With DFT (PBE), we obtain for MgZn2O3 (space group Imm2) (+1% biaxial strain in the (001) plane) a theoretical band gap E_g of 1.43 eV. Measurements on MgZn2O3 (alloy, P63mc) find a band gap of 3.99 eV (film, optical transmission).

Calculations on Al5As4Sb (space group R3m) with DFT (PBEsol) (remark: without LO-TO splitting) yield a maximum zone-center phonon frequency (no LO-TO splitting) of 379 cm⁻¹.